| compound | space group | case | theory | remark | calculated VBM–CBM gap [eV] | experiment |
|---|---|---|---|---|---|---|
| O₃PbSn | Pm3̄m | keeping the PbTiO₃ lattice | vdW-DF-C09 | - | 2.4 | unstrained O3PbSn (Fd-3m): band gap = 2.8 eV (powder, UV-vis diffuse reflectance) |
| ordered Ga₀.₆Al₀.₄Sb | R3m | - | revPBE+D3(BJ) | doubtful: the cell isn't fully relaxed | 0.5 | Ga0.6Al0.4Sb (alloy, F-43m): band gap = 1.16 eV (300 K, cast ingot, p-type 8.6e17 to 2.8e18 cm-3, optical) |
| B-Nb2O5 | C2/c | - | BLYP | - | 2.3 | Nb2O5 (U3O8 type): band gap = 3.3 eV |
| ordered In₀.₅Al₀.₅Sb | P3m1 | - | RPBE | - | 0.6 | - |
| Ni3TeO6 | R3 | spins alternating (10-10) planes | HSE06 | - | 3.0 | Ni3TeO6 (R3): optical gap = 2.6 eV (roughly, the onset of strong interband transitions, at 4.2 and 300 K, from optical transmittance, on a single crystal) |
| GaPSZn | R3m | - | GW (G₀W₀@PBE) | - | 2.8 | - |
| ordered Ge₀.₃₇₅Si₀.₆₂₅ | P3m1 | - | GFN1-xTB (tight binding) | - | 0.2 | - |
| BiFe₂O₆Ti | R3 | -1.6% [0001] uniaxial strain | PBEsol | - | 0.0 | - |